Simulation summary

1. hexagonal Pr4Ru3Rh12Hg9B8 (space group P-62m): r²SCAN Wulff-averaged surface energy 0.76 J/m^2, area fraction of the dominant facet family in the Wulff shape 59 %, flatness of the equilibrium crystal shape 2.92, particle elongation (Gibbs–Wulff construction) 1, sphericity of the Wulff shape 0.75, formation energy of a 5 nm nanoparticle -0.351 eV/atom
2. trigonal CuTe (copper(II) telluride) (space group P-3m1): r²SCAN enthalpy of formation -0.06 eV/atom; vs experiment: CuTe (Pmmn): formation enthalpy = -23.5 kJ/mol (give or take 0.016, at 298 K, from the electromotive force of cells)
3. chalcopyrite cadmium silicon arsenide: r²SCAN with spin-orbit coupling spin-orbit split-off energy ΔSO (r2SCAN) 0.294 eV, r2SCAN spin splitting at the valence band maximum 10 meV, r²SCAN linear spin-splitting constant α_VBM 0.34 eV Å, Rashba-like share of the spin pattern at the top of the valence band (r2SCAN meta-GGA) 0.00 %, fraction of the valence-band-edge spin texture along a single axis (r2SCAN) 50 %
4. orthorhombic BaLuCuS3 (space group Cmcm): an optimally tuned hybrid with spin-orbit coupling theoretical Eg 2.59 eV
5. Sc31As10S30 (space group P-1): r²SCAN+rVV10 atomic volume 20.7 Å^3/atom
6. CaP2O6N2H6 (space group P-3): r²SCAN+rVV10 modulus of rigidity 31 GPa, modulus of elasticity in tension 78 GPa
7. L12 Fe3Pt: r²SCAN mass per unit volume 11.45 g/cm3, energy relative to competing phases 53 meV atom⁻¹, cohesive energy per atom 5.07 eV/atom, DOS at EF 0.93 per eV per atom
8. triclinic SrBi6O4(PO4)4 (space group P-1): HSE06 theoretical minimum vertical gap between the valence and conduction bands 5.01 eV, theoretical Eg^SOC 4.39 eV
9. Ba2PdGe (space group P21/m), (101) surface: PBEsol electron work function 2.38 eV
10. cubic YHfIr2 (space group Fm-3m), (111)-oriented surface: r²SCAN electron work function 2.85 eV
11. trigonal Ti3NbIn2N2 (space group P3m1): r²SCAN mass per unit volume 7.04 g/cm3, energy relative to competing phases 36 meV atom⁻¹, cohesive energy per atom 5.45 eV/atom, DOS at EF 0.54 per eV per atom
12. triclinic Cu2InAlSeS3 (space group P1): r²SCAN theoretical minimum vertical gap between the valence and conduction bands 1.03 eV
13. tetragonal GaZr2TaO8 (space group I-4): r²SCAN enthalpy of formation -3.19 eV/atom
14. ZnSiN2 (space group P3m1): a calculation of effective masses (r²SCAN on HSE06's structure, without spin-orbit coupling) VB1–VB2 splitting at the VBM 0.29 eV
15. NiSn2 (space group Fm-3m): r²SCAN magnetic moment per atom 0.00 μ_B/atom
16. Zr8Ru2N5 (space group P-3m1), (0001) surface: r²SCAN E_surf 1.81 J/m^2